Compound & Space group & System & experimental value & Method & Remark & Result \\
\hline
rhombohedral Ag$_{2}$AuIn$_{6}$Ni$_{3}$ & R$\bar{3}$, #148 & - & - & r2SCAN meta-GGA & - & formation energy from the elements -0.09 eV atom⁻¹ \\
trigonal AsB$_{6}$P$_{2}$Sb$_{3}$ & P3m1, #156 & - & - & DFT (PBEsol) & without LO-TO splitting & maximum zone-center phonon frequency (no LO-TO splitting) 748 cm-1 \\
rhombohedral COTi$_{2}$ & R3m, #160 & - & - & HSE06 hybrid DFT & - & volume per atom 9.9 Å^3/atom \\
Al2In2GaN5 & R-3m & - & - & r2SCAN meta-GGA & - & volume per atom 10.2 Å^3/atom \\
Ag2RhO2F & P-3m1 & - & - & HSE06 hybrid DFT & - & formation energy from the elements -0.71 eV atom⁻¹ \\
ScZr3Ge2 & P-4m2 & - & - & MACE-MPA-0 (machine-learned potential) & - & minimum optical phonon frequency ω$_{min}$ at the Γ point (imaginary modes negative) 91.09 cm-1 \\
orthorhombic AlGa$_{2}$N$_{4}$Sc & Cmmm, #65 & under biaxial strain of +3% in the (010) plane, other dimensions fixed & - & PET-MAD-S 1.6 (machine-learned potential) & - & elastic strain energy 27.02 meV per atom; half-trace of the in-plane stress tensor (compression negative) 13.88 GPa \\
orthorhombic AuCl$_{3}$Rb$_{4}$ & Cmmm, #65 & in the unit cell of Rb$_{4}$AuBr$_{3}$ & - & r2SCAN0 & - & theoretical band gap E$_{g}$ 4.83 eV \\
rhombohedral Al$_{3}$As$_{6}$PSb$_{4}$ & R3m, #160 & - & - & r2SCAN meta-GGA & - & volume per atom 30.3 Å^3/atom \\
CuPt-ordered AsGa$_{2}$Sb & - & -1.5% (0001) biaxial strain & - & r2SCAN meta-GGA & - & lattice strain Δd/d$_{0}$ of the (0001) planes 0.668 % \\
rhombohedral CrMn$_{3}$Mo$_{2}$ & R$\bar{3}$m, #166 & +1% (0001) biaxial strain & - & r2SCAN+rVV10 & - & N(E) within ~0.2 eV of E$_{F}$ 1.346 states/eV per atom; elastic strain energy 3.382 meV per atom; half-trace of the in-plane stress tensor (compression negative) 4.370 GPa \\
TlLiZn3O4 & Cm & on the lattice of TlLiCd3O4 & - & r2SCAN meta-GGA & without LO-TO splitting & maximum zone-center phonon frequency (no LO-TO splitting) 490 cm-1 \\
monoclinic Ge$_{3}$Sn & C2/m, #12 & - & - & r2SCAN meta-GGA & - & volume per atom 25.8 Å^3/atom \\
cubic monocalcium silicate perovskite & Pm$\bar{3}$m, #221 & +1.5% (110) biaxial strain & - & HSE06 hybrid DFT & without LO-TO splitting & maximum zone-center phonon frequency (no LO-TO splitting) 729 cm-1 \\
monoclinic BrCl$_{2}$NbO & C2/m, #12 & at 4 GPa & - & HSE06+D3(BJ) & - & theoretical smallest direct gap 3.093 eV \\
tetragonal Au$_{2}$RhSc & P4/mmm, #123 & - & - & SCAN & - & theoretical band gap E$_{g}$ 0.00 eV \\
monoclinic Fe$_{2}$Mn$_{3}$Ni & C2/m, #12 & - & - & SOGGA11 & not the ground state; doubtful & magnetic moment per atom 0.24 μB/atom \\
monoclinic AsBa$_{2}$ISe$_{2}$Sr$_{2}$ & P2/m, #10 & - & - & PET-OMat-S+D3(BJ) (machine-learned potential) & - & bulk modulus B 35 GPa \\
RbRaF6 & Pm-3 & - & - & DFT (PBEsol) & - & minimum optical phonon frequency ω$_{min}$ at the Γ point (imaginary modes negative) 67.35 cm-1 \\
orthorhombic CN & Pnnm, #58 & - & CN (Pbca): refractive index = 1.462 (film, at 670 nm, 100 K, two-laser interferometry) & DFT-LDA & - & minimum optical phonon frequency ω$_{min}$ at the Γ point (imaginary modes negative) 289.2 cm-1; mean electronic dielectric constant ε$_{∞}$ 5.205; orientationally averaged refractive index in the long-wavelength limit 2.281 \\
lime (CaO) & - & - & static permittivity = 11.8 (ceramic, at 1 MHz) & r2SCAN meta-GGA & - & static ε$_{r}$ 14.0 \\
rhombohedral As$_{2}$GaIn$_{4}$P$_{3}$ & R3m, #160 & -1.5% uniaxial strain parallel to [11$\bar{2}$0] & - & GFN1-xTB (tight binding) & - & elastic strain energy 1.090 meV per atom; uniaxial stress (+ tensile, − compressive) -0.927 GPa \\
trigonal MoSSe$_{3}$Ti & P3m1, #156 & +0.8% (0001) biaxial strain & - & PBEsol+DMFT & - & largest long-lived d-shell local moment in the paramagnetic state 0.061 μ_B; instantaneous d-shell moment (maximum over sites) 1.768 μ_B; quasiparticle mass enhancement 1.111 \\
VTa & P4/nmm & on the lattice of VW & - & DFT-LDA & - & theoretical band gap E$_{g}$ 0.00 eV \\